{"formula": "monoclinic ordered CuSnAs₁.₅Sb₀.₅", "sg": "C2", "xc": "PET-OMat-S (machine-learned potential)", "mean atomic volume [A^3/atom]": 25.9}
{"formula": "monoclinic CsTlF₂", "sg": "C2/m", "xc": "GGA-PBEsol", "mean atomic volume [A^3/atom]": 24.1}
{"formula": "hexagonal Mg₃La₃Ir₂Au", "sg": "P-62m", "xc": "PET-OMAD-S (machine-learned potential)", "mean atomic volume [A^3/atom]": 22.5}
{"formula": "cubic TiAg₂Al", "sg": "Fm-3m", "xc": "vdW-DF2", "mean atomic volume [A^3/atom]": 18.0}
{"formula": "tetragonal Cu₂PtNiAl₄", "sg": "P4/mmm", "xc": "MACE-MPA-0 (machine-learned potential)", "mean atomic volume [A^3/atom]": 13.1}
{"formula": "monoclinic ordered Nb₂Te₀.₅S₂.₅", "sg": "Cm", "xc": "GGA-PBEsol", "mean atomic volume [A^3/atom]": 18.2}
{"formula": "CsAuC2", "sg": "P4/mmm", "xc": "GGA-PBEsol", "mean atomic volume [A^3/atom]": 28.9}
{"formula": "cubic VMo", "sg": "Pm-3m", "xc": "GGA-PBEsol", "mean atomic volume [A^3/atom]": 14.0}
{"formula": "Cu2ZnSiS2Te2", "sg": "Fmm2", "xc": "GGA-PBEsol", "mean atomic volume [A^3/atom]": 21.6}
{"formula": "TiIrSi", "sg": "P-6m2", "xc": "vdW-DF-cx", "mean atomic volume [A^3/atom]": 14.3}
{"formula": "orthorhombic cobalt monoboride (CoB)", "sg": "Pnma", "xc": "HSE06 hybrid DFT", "mean atomic volume [A^3/atom]": 7.4, "measured": "volume 7.86 Å³/atom (diffraction)"}
{"formula": "monoclinic Sc₆SbSe₅", "sg": "C2/m", "xc": "GGA-PBEsol", "mean atomic volume [A^3/atom]": 20.4}